When BaCu₂Ge₂ (I4/mmm) is calculated with r2SCAN, for the best-conducting or the mean polarisation, the lowest plasmon energy (best-conducting or mean polarization) is 10.57 eV.
When LuAu₂ (I4/mmm) is calculated with r²SCAN, the volumetric mass density is 15.91 g/cm^3, the E_compound − E_competing phases is -104 meV/atom, the cohesive energy (E_coh) is 4.64 eV atom⁻¹ and the electronic density of states at the Fermi level N(E_F) is 0.31 per eV per atom.
When Cs₅AuBi₂ (R3̄m) is calculated with r2SCAN+rVV10, the enthalpy of formation is -0.56 eV atom⁻¹.
We ran r2SCAN+rVV10 on BiSbCl₂ (C2/m) and found that its conduction-band density of states effective mass is 0.46 m0, its smallest principal value of the conduction-band effective mass tensor is 0.21 m0, its electron effective mass in the heaviest direction is 1.83 m0, its splitting between the lowest and next conduction bands at the conduction band minimum is 0.16 eV, its hole DOS mass is 0.69 m0 and its hole effective mass in the lightest direction is 0.26 m0.
We ran r2SCAN with independent particles and HSE06's gap on ThHfO₄ (C2/c) and found that its Abbe no. is 49.8.
When KHF2 (Pnnm) is calculated with r²SCAN, the enthalpy of formation is -2.41 eV atom⁻¹. As measured, KHF2 (I4/mcm) has a formation enthalpy of -927.7 kJ/mol (298.15 K).
When NaSrLaBr₆ (P3) is calculated with r²SCAN, the magnetization M is 0.00 μ_B/atom.
We ran r2SCAN+rVV10 on Cs₂ThCl₆ (P3̄m1) and found that its V/N is 32.7 Å^3/atom. Measurements on Cs2ThCl6 (P-3m1) find a volume of 33.68 Å³/atom (diffraction).